Te2Se in C2 by HSE06 -> calculated minimum direct energy gap 0.94 eV
rhombohedral yttrium orthoborate in R-3c, no. 167 by HSE06 -> calculated minimum direct energy gap 7.05 eV
monoclinic SbS₂ in C2/m, no. 12 by HSE06 -> calculated minimum direct energy gap 2.09 eV
triclinic Nb₂LaSrO₃N₃ in P1, no. 1 by HSE06 -> calculated minimum direct energy gap 2.92 eV, calculated electronic band gap E_g with SOC included 2.81 eV, density 6.29 g/cc, energy above the lowest-energy combination of other phases 17 meV per atom
tetragonal barium yttrium niobate in I4/m, no. 87 by HSE06 -> calculated minimum direct energy gap 4.60 eV [measured: Ba2YNbO6 (Fm-3m): band gap = 3.8 eV (powder, diffuse reflectance)]
monoclinic boron monosulfide in P2/m, no. 10 by HSE06 -> calculated minimum direct energy gap 4.05 eV
rhombohedral Nb₄MgLi₂O₈ in R-3m, no. 166 by HSE06 -> calculated minimum direct energy gap 2.50 eV, density 5.63 g/cc, energy above the lowest-energy combination of other phases 35 meV per atom
rhombohedral AlZnAsS in R3m, no. 160 by HSE06 -> calculated minimum direct energy gap 2.27 eV
orthorhombic silicon(IV) oxide in Fdd2, no. 43 by HSE06 -> calculated minimum direct energy gap 7.62 eV [measured: SiO2 (P42/mnm): optical gap = 8.75 eV (single crystal, 290 K, optical absorption threshold)]
HOF in P212121 by HSE06 -> calculated minimum direct energy gap 5.80 eV
NdIrTe in F-43m by HSE06 (remark: 4f levels left out) -> calculated minimum direct energy gap 0.31 eV
orthorhombic In₂PO₄F in Pna2₁, no. 33 by HSE06 -> calculated minimum direct energy gap 3.65 eV, density 4.54 g/cc, energy above the lowest-energy combination of other phases 15 meV per atom
monoclinic BeLa₂O₄ in P2₁/c, no. 14 by HSEsol -> calculated minimum direct energy gap 5.53 eV, calculated electronic band gap E_g with SOC included 5.50 eV, density 6.75 g/cc, energy above the lowest-energy combination of other phases 14 meV per atom
MgZn3S4 in P-43m by HSE06 -> calculated minimum direct energy gap 3.58 eV [measured: Zn0.75Mg0.25S (alloy, P63mc): band gap = 3.95 eV (film, 300 K, optical transmission)]
trigonal selenium monosulfide in P3₁21, no. 152 by r2SCAN -> calculated minimum direct energy gap 2.12 eV
rhombohedral Sc₂CuAsS₂ in R3m, no. 160 by HSE06 -> calculated minimum direct energy gap 1.78 eV
monoclinic AlYCa₃GeTe₂O₁₄ in C2/m, no. 12 by HSE06 -> calculated minimum direct energy gap 4.00 eV, density 5.11 g/cc, energy above the lowest-energy combination of other phases 51 meV per atom
orthorhombic Pt₂Zn₂PbO₈ in Pnnm, no. 58 by HSE06 -> calculated minimum direct energy gap 2.00 eV
trigonal SnBiSbO₆ in P312, no. 149 by HSE06 -> calculated minimum direct energy gap 3.88 eV, calculated electronic band gap E_g with SOC included 3.02 eV [measured: SnBiSbO6 (cubic pyrochlore, Fd-3m): band gap = 2.83 eV (powder, UV-vis diffuse reflectance)]
tetragonal GeSiS₄ in I-4, no. 82 by r2SCAN -> calculated minimum direct energy gap 3.00 eV
orthorhombic MoBe₃N₄ in Pmn2₁, no. 31 by HSE06 -> calculated minimum direct energy gap 3.78 eV, calculated electronic band gap E_g with SOC included 3.58 eV
CuAuAl2Te4 in I-42m by HSE06 -> calculated minimum direct energy gap 1.25 eV
monoclinic IrHfLaBaS₆ in P2₁, no. 4 by HSEsol -> calculated minimum direct energy gap 1.79 eV, calculated electronic band gap E_g with SOC included 1.58 eV, density 6.52 g/cc, energy above the lowest-energy combination of other phases 111 meV per atom
monoclinic Ca₅P₈ in C2/m, no. 12 by HSE06 -> calculated minimum direct energy gap 1.91 eV
monoclinic Zn₃MgSb₄ in P2₁, no. 4 by HSE06 -> calculated minimum direct energy gap 1.15 eV
monoclinic HfSc₂S₅ in C2/m, no. 12 by HSE06 -> calculated minimum direct energy gap 2.20 eV
V2SiSe4 in Pnma by HSE06 -> calculated minimum direct energy gap 2.66 eV
orthorhombic SnPt₂Zn₂O₈ in Cmc2₁, no. 36 by HSE06 -> calculated minimum direct energy gap 3.07 eV
In2SbSe2 in C2/m by HSE06 -> calculated minimum direct energy gap 1.37 eV
monoclinic Ru₂GeSi in P2₁, no. 4 by HSE06 -> calculated minimum direct energy gap 0.75 eV [measured: RuSi0.5Ge0.5 (alloy, P213): band gap = 0.2 eV (electrical transport)]
Gd3W2P3N12 in Ia-3d by HSE06 -> calculated minimum direct energy gap 1.19 eV
orthorhombic YSb₃Te₇Se₂ in C222₁, no. 20 by HSE06 -> calculated minimum direct energy gap 1.20 eV, calculated electronic band gap E_g with SOC included 0.89 eV